We ran PBEsol on tetragonal Rb₂SeCl₄I₂ (space group I4/mmm, no. 139) and found that its ω_max(Γ) of the simulation cell is 262.1 cm^-1. When orthorhombic W₂MoSi (space group Ama2, no. 40) is calculated with r²SCAN+SOC, the mean atomic volume is 14.7 A^3/atom. When rhombohedral InGaZnO₄ (space group R3m, no. 160) (shear strain of +1.5% between the [0001] and [112̄0] directions) is calculated with PBEsol, the strain energy E_s is 0.492 meV/atom and the τ is 0.902 GPa. When trigonal MoCo₂Au₂ (space group P3̄m1, no. 164) is calculated with rev-vdW-DF2, the formation energy from the elements is 0.23 eV atom⁻¹. When hexagonal Y₂CS (space group P6₃/mmc, no. 194) is calculated with PBEsol, the ρ is 4.955 g/cm^3, the mean NN distance is 2.581 Å, the lattice parameter a is 3.668 Å, the unit-cell parameter c is 12.76 Å and the avg. NN distance at the Y site (3 neighbors) is 2.503 Å. When tetragonal Pb₄S₂SeTe (space group I4̄2m, no. 121) is calculated with PBEsol, the mean atomic volume is 38.5 A^3/atom. When SiCl3 (space group R-3) (at 8 GPa) is calculated with rVV10 (remark: without LO-TO splitting), the highest Γ-point phonon frequency is 641 cm^-1. We ran PBEsol on orthorhombic LiGaSeS (space group I2₁2₁2₁, no. 24) and found that its longitudinal wave speed c_L in a polycrystal is 4.321 km s⁻¹, its aggregate shear-wave velocity V_S is 2.308 km s⁻¹ and its Debye temperature from elastic constants is 277.1 K. We ran optB88-vdW on tetragonal antiperovskite Li₂HOCl and found that its formation energy from the elements is -1.90 eV atom⁻¹. When tetragonal In₂BiP (space group P4̄m2, no. 115) is calculated with SCAN0 (remark: doubtful: the k-mesh, or the interpolation on it, may be too coarse), the computed E_g is 0.52 eV. When monoclinic Co₃Pt₆CuNi₂ (space group C2/m, no. 12) is calculated with PBEsol, the alloy formation enthalpy from the R3̄m parent compounds CoPt₂Cu and CoPt₂Ni is 6.872 meV/atom, the Poisson's ratio from the Hill-averaged bulk and shear moduli is 0.305, the longitudinal wave speed c_L in a polycrystal is 4.966 km s⁻¹, the aggregate shear-wave velocity V_S is 2.629 km s⁻¹ and the Debye temperature from elastic constants is 371.1 K. We ran PBEsol+DMFT on cubic MgTi₂O₄ (space group Fd3̄m, no. 227) (+2% [001] uniaxial strain) and found that its largest long-lived d-shell local moment in the paramagnetic state is 0.409 Bohr magnetons, its largest instantaneous d-shell moment m_inst is 1.347 Bohr magnetons and its effective mass enhancement is 1.756. When ScZnAlO4 (space group R3m) is calculated with PET-OMat-S (machine-learned potential) (remark: without LO-TO splitting), the highest Γ-point phonon frequency is 675 cm^-1. When γ-H₄NBr (+1.5% [100] uniaxial strain) is calculated with rVV10, the strain energy E_s is 0.165 meV/atom and the σ (uniaxial, tension positive) is 0.305 GPa. We ran M08-HX on trigonal TiSi₃C₄ (space group P3m1, no. 156) and found that its computed lowest direct bandgap is 4.420 eV. We ran HSE12s+SOC on orthorhombic NbWAl (space group Imma, no. 74) and found that its mean atomic volume is 16.4 A^3/atom. We ran DD-RSH-CAM on Mg2SiO4 (space group P-3m1) (+2% biaxial strain in the (0001) plane) and found that its computed lowest direct bandgap is 8.955 eV. In the lab, unstrained Mg2SiO4 (forsterite, Pnma) shows an optical gap of 7.5 eV (single crystal, onset of absorption, possibly excitonic, band gap may be higher, optical transmission). We ran SCAN+rVV10 on rhombohedral Sc₂S₃ (space group R3̄, no. 148) (under an applied pressure of 0.5 GPa) and found that its computed E_g is 1.78 eV. Measurements on Sc2S3 (Fddd) at ambient pressure find a band gap of 2.78 eV. When Cd2AsI (space group I-42d) (at 2 GPa) is calculated with LDA, the mean atomic volume is 30.3 A^3/atom. We ran vdW-DF-cx on tetragonal Ir₂InPb (space group P4/mmm, no. 123) and found that its mean atomic volume is 18.0 A^3/atom. When tetragonal TaFeNi₂ (space group I4/mmm, no. 139) is calculated with r²SCAN+rVV10, the mean atomic volume is 12.2 A^3/atom. We ran r²SCAN on monoclinic Ta₃W₅N₈ (space group C2/m, no. 12) and found that its computed E_g is 0.00 eV. When hexagonal Mg₄Ta₂O₉ (space group P6₃/m, no. 176) is calculated with r²SCAN (remark: without LO-TO splitting), the highest Γ-point phonon frequency is 840 cm^-1. As measured, Mg4Ta2O9 (P-3c1) has a highest zone-centre phonon of 823 cm⁻¹ (powder, 84 K, Raman scattering). We ran PET-OMat-S (machine-learned potential) on orthorhombic Fe₂InPb (space group Imm2, no. 44) and found that its aggregate shear-wave velocity V_S is 1.927 km s⁻¹ and its Debye temperature from elastic constants is 240.2 K.